hybrid DFT (HSE06) gives TiRhPtCu (Pmmm, No. 47) a θD from the mean sound velocity of 403.7 K.
DFT (PBEsol) predicts that Mn2CrGeS6 (R3, No. 146) (+3% [0001] uniaxial strain) has an average volume per atom of 16 Å^3/atom.
DFT (PBEsol) gives SrAgPb (P-62m) a bulk modulus B0 of 44 GPa.
DFT (r2SCAN) gives CrB-type MnB (+3% equibiaxial strain in (001)) an average DOS within approximately ±0.2 eV of the Fermi level of 0.414 states/eV per atom, a ⟨vF⟩ of 3.630 10⁵ m/s, a DOS spin polarization near EF of 1.35 % and a maximum spin magnetic moment on a single atom of 2.508 μ_B.
DFT (r2SCAN) gives Mg2NiCd (Fm-3m, No. 225) (keeping the Mg2NiCu lattice) (remark: doubtful) a Hill-averaged shear modulus GH of 42.33 GPa, a Young's modulus E in the Hill approximation of 115.2 GPa and a Poisson's ratio from the Hill-averaged bulk and shear moduli of 0.361.
vdW-DF-cx predicts that Li2CaY3S6 (C2/m, No. 12) has an average DOS within approximately ±0.4 eV of the Fermi level of 0.218 states/eV per atom.
DFT (PBEsol) predicts that Al3NP2 (P3m1, No. 156) has a Hill-averaged shear modulus GH of 47.12 GPa, a Young's modulus E in the Hill approximation of 122.5 GPa, a second-order elastic constant C11 of 161.2 GPa, a second-order elastic constant C12 of 68.47 GPa, a second-order elastic constant C13 of 59.49 GPa and a second-order elastic constant C33 of 232.1 GPa.
DFT (PBEsol) predicts that In3As2Sb (P31m, No. 157) has a heat of formation of -0.1 eV per atom.
HSE06+D3 gives FeO4 (C2/c) (at 1.5 GPa) (remark: doubtful: two programs disagree under rev-vdW-DF2) a b of 4.198 angstrom, a lattice parameter c of 8.023 angstrom, an average nearest-neighbor distance of 1.571 angstrom and an avg. NN distance at the Fe site (4 neighbors) of 1.571 angstrom.
HSE06@PBE predicts that α-BeCl2 has a calculated lowest direct bandgap of 8.047 eV.
DFT (r2SCAN) predicts that rock-salt MgS (Fm-3m) has an average volume per atom of 18 Å^3/atom. When MgS (Fm-3m) is measured, the volume is 17.61 Å³/atom (diffraction).
DFT (PBEsol) gives Ni3B2 (Imma) a heat of formation of 0.0 eV per atom.
HSE06+D3 predicts that HfSn2Se6 (R-3, No. 148) (+1% equibiaxial strain in (0001)) has a calculated band gap of 0.9 eV.
DFT (PBEsol) gives SiO2 (Ama2, No. 40) (4 GPa) a calculated lowest direct bandgap of 5.983 eV. Measurements on SiO2 (P42/mnm) at ambient pressure find an optical gap of 8.75 eV (single crystal, 290 K, optical absorption threshold).
WC predicts that MnPt4Ni5 (P4/m) has a net magnetization of 0.8 μB per atom.
PET-OMat-S (machine-learned potential) gives Fe10CoPd (C2/m, No. 12) (+2% [010] uniaxial strain) an E(ε) − E(0) of 1.670 meV/atom and a uniaxial tensile stress (negative in compression) of 2.216 GPa.